Computed values

AuHg3 (space group P63/mmc)
functional: PBE+D3(BJ)
unit-cell edge length a: 5.914 Å
lattice parameter c: 5.695 Å
density: 15.38 g/cm^3
mean NN distance: 2.943 Å

Na3LiFe4S8 (space group P1)
functional: hybrid DFT (HSE06)
calculated smallest direct gap: 2.523 eV
max. atomic spin moment m_s: 3.664 μB

Pb2NBr (space group R-3m), constrained to the Pb2NI lattice
functional: DFT (PBE)
D(E) averaged from about 0.2 eV below to about 0.2 eV above E_F: 0.129 states/eV per atom

ZrTiNbN3 (space group Imm2), +1.6% biaxial strain in the (001) plane
functional: PW91
D(E) averaged from about 0.2 eV below to about 0.2 eV above E_F: 0.425 states/eV per atom

CoNiSi2 (space group Pmc21), +3% biaxial strain in the (010) plane, other dimensions held
functional: DFT (PBE)
remark: doubtful
E_strained − E_unstrained: 25.94 meV per atom

KBe2BO3F2 (space group R32), -1.6% uniaxial strain along [11-20]
functional: DFT (PBEsol)
calculated smallest direct gap: 6.119 eV
expt.: unstrained KBe2BO3F2 (R32): optical gap = 9.7 eV (7 K, lowest)

AgCrTaO4 (space group P4322)
functional: DFT (r2SCAN)
max. atomic spin moment m_s: 3.690 μB

GeSi3 (space group R3m), +1.5% biaxial strain in the (0001) plane
functional: GFN1-xTB (tight binding)
frequency of the lowest Γ-point optical mode (negative values denote imaginary frequencies): 79.83 cm-1

CuBiAsCl (space group R3m), at 3 GPa
functional: PBE+D3(BJ)
change in cell volume: -6.953 %

NbWCO (space group P3m1)
functional: DFT (PBE)
heat of formation: -0.54 eV atom⁻¹

alpha-MgCl2 (space group R-3m)
functional: PBE+D2
frequency of the lowest Γ-point optical mode (negative values denote imaginary frequencies): 150.6 cm-1

calcite-type MnCO3
functional: PBEsol+U
remark: not the ground state
volume per atom: 10.2 A^3/atom
expt.: volume = 10.32 Å³/atom (diffraction)

InGaAsSb (space group R3m), +3.6% biaxial strain parallel to (0001)
functional: DFT (PBE)
volume per atom: 31.7 A^3/atom

Sc4InN5 (space group R-3m)
functional: DFT (r2SCAN)
calculated smallest direct gap: 1.826 eV

NiO (space group P42/mmc)
functional: SevenNet-0 (machine-learned potential)
remark: without LO-TO splitting
highest-frequency Γ mode without LO–TO splitting: 370 cm-1
expt.: NiO (R-3m): highest zone-centre phonon = 398.6 cm⁻¹ (295 K, infrared reflectivity)

Sb2Se2Te, two-dimensional structure
functional: DFT (r2SCAN)
calculated smallest direct gap: 1.152 eV

BaCaOSe (space group P4/mmm), at 3 GPa
functional: HSE06@PBE
calculated smallest direct gap: 3.146 eV

Li4NH (space group I41/a)
functional: DFT (r2SCAN)
volume per atom: 9.6 A^3/atom
expt.: volume = 9.79 Å³/atom (293 K, diffraction)

CsCl-type RhAl
functional: PBE+SOC
volume per atom: 13.5 A^3/atom

anatase (TiO2), -1% [110] uniaxial strain
functional: DFT (PBEsol)
average transverse strain: 0.435 %

BaSrGa8 (space group C2/m), -1% [100] uniaxial strain
functional: SCAN
D(E) averaged from about 0.2 eV below to about 0.2 eV above E_F: 0.247 states/eV per atom

VNbCN (space group R3m), -0.8% biaxial strain parallel to (0001)
functional: PBE+D2
D(E) averaged from about 0.2 eV below to about 0.2 eV above E_F: 0.428 states/eV per atom
⟨v_F⟩: 4.594 10⁵ m/s

HfSnSeS3, two-dimensional structure, -0.8% in-plane uniaxial strain perpendicular to the shortest lattice vector
functional: PET-OMat-S (machine-learned potential)
E_strained − E_unstrained: 0.425 meV per atom
uniaxial membrane stress (negative in compression): -0.437 N/m

AlNiCu (space group I4mm)
functional: SCAN
calculated energy band gap: 0.00 eV